EuSrVO4 (space group I4mm), +1% uniaxial strain along [100]
functional: DFT (PBEsol)
remark: doubtful
density of states within about 0.2 eV of the Fermi energy: 0.787 states/eV per atom
spin polarization near the Fermi level: 91.67 %

LiAg2Ge (space group Fm-3m)
functional: r2SCAN meta-GGA
E_form: -0.13 eV per atom

HfVSe4 (space group Cmmm), +3% uniaxial strain along [100]
functional: HSE06 hybrid DFT
calculated VBM–CBM gap: 0.00 eV

NaCl-type sodium iodide
functional: DFT (PBEsol)
mean clamped-ion dielectric constant: 3.477
directionally averaged long-wavelength refractive index: 1.865
birefringence (ne − no): 0.000
experimental value: electronic permittivity 2.96, refractive index 1.7745 (at 589 nm, 298 K)

alpha-quartz silicon(IV) oxide (space group P3_221), -0.5% biaxial strain in the (0001) plane
functional: DFT (PBE)
remark: without LO-TO splitting
highest-frequency Γ mode without LO–TO splitting: 1136 cm^-1
experimental value: unstrained SiO2 (P3221): highest zone-centre phonon 1157 cm⁻¹ (1.5 K, infrared reflectivity fit)

PtAuSn6Bi2 (space group C2)
functional: DFT (PBEsol)
mean atomic volume: 25.3 Å³ per atom

Au4Al5Ga3 (space group P-43m)
functional: MACE-MPA-0 (machine-learned potential)
E_form: -0.35 eV per atom

SnSi3C4 (space group P3m1)
functional: PBE0
calculated VBM–CBM gap: 2.64 eV

normal spinel dizinc stannate
functional: r2SCAN meta-GGA
isotropic Poisson ratio (VRH): 0.360
longitudinal acoustic velocity (polycrystalline average): 6.170 km/s
vt (polycrystal): 2.884 km/s
Debye temperature (elastic): 428.1 K

Sr2ScNbO6 (space group P4/mmm)
functional: MACE-MPA-0 (machine-learned potential)
mean atomic volume: 13.8 Å³ per atom

CaFeOS (space group Cmc21), at 2 GPa
functional: PBE0
magnetization M: 0.00 μB/atom

K2NaAlF6 (dipotassium sodium aluminum hexafluoride) (space group Fm-3m), +2% biaxial strain in the (111) plane
functional: DFT (PBEsol)
ε(0): 8.4